crystal  symmetry  system  theory  remark  V/N [Å³/atom]  observed
monoclinic Zr3NbPd8 intermetallic  C2/m, monoclinic  -  PET-MAD-S 1.6 (machine-learned potential)  -  16.8  -
orthorhombic ZnSbI  Cmcm, orthorhombic  -  vdW-DF3-opt2  -  33.7  -
CaMgSi2Al  I-4m2  -  DFT (r2SCAN)  doubtful: two programs disagree under PBEsol  19.9  -
Ti3VC2N2  P4mm  -  DFT (r2SCAN)  -  9.5  -
monoclinic BiLi2Rb2Cs2Sb  Pm, monoclinic  -  DFT-PBEsol  -  40.7  -
monoclinic Te4Sb3AsSe2  Cm, monoclinic  -  r²SCAN+D4+SOC  -  30.2  -
hexagonal rubidium cadmium phosphide RbCdP  P6_3/mmc, hexagonal  -  hybrid DFT (HSE06)  -  30.4  -
rhombohedral vanadium molybdenum chromium oxide VMo2CrO6  R3, rhombohedral  pressurized to 4 GPa  DFT (r2SCAN)  -  9.6  -
tetragonal ZrVCN  I4_1md, tetragonal  -  DFT-PBEsol  -  10.5  -
hexagonal Ti2CN  P6_3/mmc, hexagonal  -  MACE-MPA-0 (machine-learned potential)  -  10.0  -
orthorhombic copper titanium telluride Cu2TiTe3  Imm2, orthorhombic  -  DFT-PBEsol  -  26.3  Cu2TiTe3 (C2/m): volume 23.34 Å³/atom (diffraction)
4H-silicon carbide  -  -  non-SCC DFTB (tight binding)  -  10.5  SiC (R3m): volume 10.33 Å³/atom (diffraction)